[HSE] ScNaAs₂O₇ in C2: unit cell dimension a = 6.964 Å, lattice constant b = 8.766 Å, c lattice constant = 4.834 Å, β (conventional cell) = 102.1 degrees; vs measured: a = 6.959, b = 8.712, c = 4.817 Å (single crystal, 293 K, single-crystal X-ray diffraction, on the paper's own axes)
[r²SCAN] Ba₂Si in Pnma: theoretical HOMO-LUMO gap = 0.155 eV
[HSE06+D3] Ba₂SI₂ in C2/m (remark: doubtful): electron effective mass m* = 0.82 m_e
[HSE] elpasolite BiNaCs₂F₆ in Fm-3m, neutral vacant Cs site, 30-atom supercell: theoretical largest eigenvalue gap in the neighborhood of the Fermi level = 5.719 eV, theoretical HOMO-LUMO gap = 0.000 eV, M_tot per cell = 1 Bohr magnetons, largest local magnetic moment (spin contribution) = 0.105 Bohr magnetons
[LDA] zinc-blende GaSb in F-43m, Ru substituting for Ga, 1 in 16 (remark: doubtful): M_tot per cell = 0.419 Bohr magnetons, largest local magnetic moment (spin contribution) = 0.171 Bohr magnetons
[r²SCAN] La2Ru3RhGe4 in P-4m2, neutral Ge vacancy (next to 1 Ge, 2 Rh and 2 Ru), 30-atom cell: mean outward relaxation of the nearest neighbours around the defect = -0.054 Å, largest displacement magnitude among host-lattice atoms = 0.098 Å
[MACE-MPA-0 (machine-learned potential)] (110)-oriented In₄Ni₃ surface in C2/m, film 11.6 angstroms in thickness: surface energy per unit area = 0.96 J m-2
[PBEsol+D3(BJ)] (100)-oriented ordered In₀.₄Al₀.₆P surface in C2, film 17.8 angstroms in thickness: ionisation energy = 4.65 eV
[PET-OMat-S (machine-learned potential)] ordered TaPtAl₀.₅In₀.₅ in P-4m2: Hill shear modulus = 67.74 GPa, polycrystalline Young's modulus (Hill) = 179.1 GPa, alloy formation enthalpy from the F-43m parent compounds TaPtAl and TaPtIn = 7.517 meV atom⁻¹, ν_H = 0.322, v_L (polycrystal) = 4.510 km/s, S-wave velocity of the polycrystalline material = 2.313 km/s
[vdW-DF2] Sn₃S₄Se₂ in P3m1, Sb replacing Se (site 1 of 2), doped with 12.5% antimony (remark: doubtful): M_tot per cell = 0.095 Bohr magnetons, largest local magnetic moment (spin contribution) = 0.014 Bohr magnetons
[r²SCAN] (110)-oriented Zn₃Pd₂Ti surface in P4mm, film 6.7 angstroms in thickness (remark: doubtful): spin polarization ratio near the Fermi energy = 10.47 %
[SevenNet-0 (machine-learned potential)] PdPtSi₄ in R-3m: mean atomic volume = 16.4 Å3/atom
[r²SCAN] (11-20)-oriented Bi₂ZnO₆ surface in P-31m, film 10.9 angstroms in thickness: ionisation energy = 8.04 eV
[HSEsol] W2MoVSe8 in Pmm2: DOS within ~0.4 eV of E_F = 0.246 states/eV per atom
[HSE] SnGe4S2Te3 in Cm, neutral Te vacancy (site 1 of 3), 30-atom cell, from the pure elements (remark: doubtful: it includes the strain energy of another functional's geometry): defect formation energy = 1.59 eV
[r²SCAN] Y2Ru3PtSi4 in P-4m2, neutral Si vacancy (next to 2 Pt, 2 Ru and 1 Si), 30-atom cell: mean outward relaxation of the nearest neighbours around the defect = -0.020 Å, largest displacement magnitude among host-lattice atoms = 0.078 Å
[HISS] AlNiCoNb in F-43m, neutral vacant Nb site, 32-atom supercell: DOS within ~0.4 eV of E_F = 0.249 states/eV per atom, spin polarization ratio near the Fermi energy = -6.46 %, M_tot per cell = 16.37 Bohr magnetons, largest local magnetic moment (spin contribution) = 1.731 Bohr magnetons
[r²SCAN] (110)-oriented In₄CuAg₂ surface in C2/m, film 4.1 angstroms in thickness: surface energy per unit area = 0.76 J m-2
[rev-vdW-DF2] ordered Mg₀.₅Zn₀.₅Rh₂Ga in P4/mmm, neutral antisite Rh on the Zn sublattice, 32-atom supercell: DOS within ~0.4 eV of E_F = 0.446 states/eV per atom
[WC] D019 Ti3Sn in P63/mmc, Pb substituting for Sn, 25% Pb: DOS within ~0.4 eV of E_F = 1.275 states/eV per atom
[GGA-PBEsol] double perovskite CrCa₂SbO₆: mean atomic volume = 11.4 Å3/atom
[GGA-PBEsol] CoIr₄, (0001) surface slab, ≈11-Å-thick layer, film plane {111} in the underlying cubic frame, outermost Ir exchanged for Ru: WF = 5.23 eV
[GGA-PBEsol] NdP₅ in P2₁/m: spin polarization ratio near the Fermi energy = 82.70 %, largest local magnetic moment (spin contribution) = 3.103 Bohr magnetons
[MS0] ZnS in P3m1, Ta replacing Zn (site 2 of 8), 1 of 24 replaced (remark: doubtful: it includes the strain energy of another functional's geometry): substitution energy = 3.70 eV
[MS-B86bl] PdPt5B4 in C2: theoretical band gap = 0.00 eV
[MACE-MPA-0+D3(BJ) (machine-learned potential)] (001)-oriented HfO₂ surface in C2/m, film 8.1 angstroms in thickness: surface energy per unit area = 1.42 J m-2
[vdW-DF-cx] LaIrAl6 in P4/mmm, neutral Al interstitial, 32-atom cell, from the pure elements (remark: doubtful: it includes the strain energy of another functional's geometry): defect formation energy = 0.51 eV
[r²SCAN] HfZrAu2 in P4mm, neutral O interstitial, 32-atom cell, from the pure elements (remark: doubtful): defect formation energy = -5.13 eV
[HSE] SnPb₆Se₂Te₅ in I4mm, As replacing Te (site 1 of 5), doped with 10% arsenic: theoretical largest eigenvalue gap in the neighborhood of the Fermi level = 0.668 eV, theoretical HOMO-LUMO gap = 0.000 eV
[GGA-PBEsol] Hf₆C in P-31m (remark: doubtful: the average over energy may be far from the value at the Fermi level itself, and can even change the other way): DOS within ~0.4 eV of E_F = 0.817 states/eV per atom
[HSE] (11-20)-oriented Sn₂Cd₂MgSe₅ surface in R3m, film 8.1 angstroms in thickness: ionisation energy = 5.22 eV
[HSE] 211 MAX phase AlTi₂C, Cl replacing C, 1 of 8 replaced: substitution energy = 2.22 eV